Calculated properties

* Be₃MgS₂Se₂ in R3m: GGA-PBEsol theoretical direct band gap 2.529 eV
* CdSiN₂ in I4̄2d: PBEsol+D3(BJ) theoretical direct band gap 2.268 eV
* CsCdTlCl6 in P312, +1.5% biaxial strain in the (0001) plane, other dimensions held: HSE theoretical direct band gap 3.424 eV
* Pb6S5Se in P-3m1: HSE03 theoretical direct band gap 0.729 eV
* chalcopyrite AgAlS2 in I-42d: TPSSh theoretical direct band gap 2.885 eV; vs experimental value: band gap 3.19 eV (single crystal, 300 K, thermoreflectance)
* BaWSe₄ in I4₁/amd, -2% equibiaxial strain in (001): SCAN+rVV10 theoretical direct band gap 1.169 eV
* CNH₆F in R3m, +1% equibiaxial strain in (0001): DD-r2SCANH theoretical direct band gap 11.78 eV
* GaAl₃N₄ in P4̄m2, +1% equibiaxial strain in (100): GW (G0W0 from r2SCAN) theoretical direct band gap 4.798 eV; vs experimental value: Al0.75Ga0.25N (alloy, wurtzite, P63mc): band gap 5.25 eV (film, 300 K, deep-UV photoluminescence)
* Rb2SeCl4IBr in I4mm, +2.4% biaxial strain in the (110) plane, other dimensions held: HSE theoretical direct band gap 2.891 eV
* BaK₂SnS₂Se₂ in C2: DFT-LDA theoretical direct band gap 1.867 eV
* trirutile-type magnesium tantalate: GLLB-SC theoretical direct band gap 5.346 eV; vs experimental value: band gap 4.28 eV (absorption edge in optical transmission)
* ZnGaAlSeS₂Te in P1: HSE theoretical direct band gap 2.491 eV
* Ba3Ga2O6 in I4/mmm: HSE theoretical direct band gap 2.983 eV
* Fr₂NbSeI₅ in I4mm: GGA-PBEsol theoretical direct band gap 0.543 eV
* Ag2Se3Mo3O16 in C2: SG4 theoretical direct band gap 2.267 eV
* BaBeSbH in P3m1: TASK theoretical direct band gap 2.863 eV